Computed values

revTPSS predicts that ThSi2-type BaGe2 (I41/amd) has a volume of 28 Å³ per atom. When it is measured, the volume is 27.76 Å³/atom (diffraction).

MS2 predicts that NaSc(SeO3)2 (Pnma) has a volume of 14 Å³ per atom. Experimentally, it has a volume of 14.24 Å³/atom (298 K, diffraction).

vdW-DF2 gives Ba4Ga4SnSe12 (P-421c) a volume of 32 Å³ per atom. Experimentally, it has a volume of 28.69 Å³/atom (153 K, diffraction).

BLYP gives Cu3Au-type PdCu3 a volume of 14 Å³ per atom. In the lab, PdCu3 (Pm-3m) shows a volume of 12.56 Å³/atom (diffraction).

revPBE+D3 gives URu2Si2 (I4/mmm) a volume of 16 Å³ per atom. Experimentally, it has a volume of 16.40 Å³/atom (diffraction).

rVV10 predicts that β1-Ni3Si has a volume of 11 Å³ per atom.

revPBE gives Au2HfAl (Fm-3m) a volume of 18 Å³ per atom.

r2SCAN+U predicts that ilmenite FeTiO3 (R-3) has a volume of 11 Å³ per atom. Experimentally, it has a volume of 10.53 Å³/atom (diffraction).